Calculated properties

With r²SCAN+U, we obtain for Cs3MoF6 [Fm-3m] a volume of 22.7 Å³ per atom.
As measured, CaTiO3 (I4/mcm) has a volume of 11.76 Å³/atom (298 K, diffraction). Calculations on tetragonal calcium titanium oxide [#140] with HSE06 yield a volume of 11.1 Å³ per atom.
Experiment gives InBiBa2S5 (Cmc21) a volume of 27.36 Å³/atom (293 K, diffraction). Calculations on InBiBa2S5 [#36] with HSE06 yield a volume of 27.6 Å³ per atom.
In experiments on Ca2SnO4 (Pbam), the volume is 13.02 Å³/atom (diffraction). Calculations on Ca2SnO4 [Pbam] with PBE0 yield a volume of 13.0 Å³ per atom.
With r2SCAN, we obtain for BeCdSe2 [#122] a volume of 22.2 Å³ per atom.
With r2SCAN, we obtain for RuUSb2 [#129] a volume of 22.9 Å³ per atom.
With r2SCAN, we obtain for Ba3PbBi2O9 [C2/m] a volume of 16.3 Å³ per atom.
Calculations on Y2GeI2 [#166] with r²SCAN+D4 yield a volume of 33.0 Å³ per atom.
In experiments on CsCuO (Cmcm), the volume is 25.60 Å³/atom (diffraction). Calculations on CsCuO [Cmcm] with r²SCAN+U yield a volume of 26.0 Å³ per atom.
Calculations on Ni4Ti3P4 [#71] with r2SCAN yield a volume of 12.3 Å³ per atom.
Calculations on Li3Sn4Se8 [C2/m] with r²SCAN+rVV10 yield a volume of 23.2 Å³ per atom.
Calculations on ordered Cd0.8Zn0.2S [#160] with r2SCAN yield a volume of 24.2 Å³ per atom.
Calculations on ordered Mg0.5Cd0.5Te0.5Se0.5 [#160] with HSE06+D3 yield a volume of 29.3 Å³ per atom.
Calculations on Bi2Sr4O [#107] with r²SCAN+rVV10 yield a volume of 31.3 Å³ per atom.
Calculations on VMg2O3 [#139] with r2SCAN yield a volume of 9.5 Å³ per atom.
Experimentally, PbZrO3 (Amm2) has a volume of 14.36 Å³/atom (diffraction). With r2SCAN, we obtain for PZO [#38] a volume of 14.7 Å³ per atom.